Within LDA, D022 TaAl3 (I4/mmm) is found to have a lattice constant a of 3.796 Å and a lattice constant c of 8.440 Å. Measurements on it find a = 3.839, c = 8.535 Å (D022).
Within PBE, LiEuPSe4 (Ama2) is found to have a lattice constant a of 9.767 Å, a lattice constant b of 9.941 Å and a lattice constant c of 7.529 Å. In experiments on it, a = 10.559, b = 10.415, c = 6.492 Å (crystal structure refinement, on the paper's own axes).
Within r2SCANh, CeIr2 (Fd-3m) is found to have a lattice constant a of 7.634 Å. Experimentally, CeIr2 (Fd-3m) has a = 7.571 Å (C15 Cu2Mg type).
Mg3(BO3)2 (Pnnm) was studied in r2SCAN+rVV10, where its lattice constant a equals 4.491 Å, its lattice constant b equals 5.371 Å and its lattice constant c equals 8.386 Å. Experimentally, Mg3(BO3)2 (Pnnm) has a = 4.497, b = 5.398, c = 8.416 Å (diffraction, on the paper's own axes).
BiTeCl (P63mc) was studied in revTPSS, where its lattice constant a equals 4.251 Å and its lattice constant c equals 14.245 Å. Experimentally, it has a = 4.245, c = 12.399 Å (hexagonal layered low-pressure phase, single crystal, single-crystal XRD).
AgAuTe4 (P2/c) was studied in rev-vdW-DF2, where its lattice constant a equals 8.949 Å, its lattice constant b equals 4.449 Å, its lattice constant c equals 10.233 Å and its cell angle β equals 124.33 degrees. In experiments on AgAuTe4 (P2/c), b = 4.478 Å (X-ray structure refinement, on the paper's own axes).
Within revPBE+D3, Ru2Ge3 (P-4c2) is found to have a lattice constant a of 5.704 Å and a lattice constant c of 9.182 Å. Experimentally, Ru2Ge3 (P-4c2) has a = 5.709 Å (tetragonal Ru2Si3 type, x-ray diffraction).
Within PBE+U, α-LiFePO4 is found to have a lattice constant a of 10.475 Å, a lattice constant b of 6.074 Å and a lattice constant c of 4.752 Å. Experiment gives it a = 10.336, b = 6.007, c = 4.695 Å (powder X-ray diffraction, on the paper's own axes).
Within HSE06+D3, monoclinic NiP2 (C2/c) (remark: D3 may have made this false) is found to have a lattice constant a of 6.233 Å, a lattice constant b of 5.532 Å, a lattice constant c of 5.546 Å and a cell angle β of 119.51 degrees. When it is measured, a = 6.374, b = 5.616, c = 5.629 Å (single crystal, 100 K, single-crystal X-ray diffraction, on the paper's own axes).
Within LDA, cubic Sc2O3 (Ia-3) is found to have a lattice constant a of 9.695 Å. When it is measured, a = 9.81 Å (body-centred cubic).
anti-La2O3-type Mg3Sb2 was studied in PBE+D3, where its lattice constant a equals 4.522 Å and its lattice constant c equals 7.137 Å. As measured, Mg3Sb2 (P-3m1) has a = 4.57, c = 7.23 Å (La2O3 type (D5_2)).
covellite CuS (P63/mmc) was studied in B3LYP, where its lattice constant a equals 3.869 Å and its lattice constant c equals 16.821 Å. In the lab, CuS (P63/mmc) shows a = 3.76, c = 16.2 Å (covellite).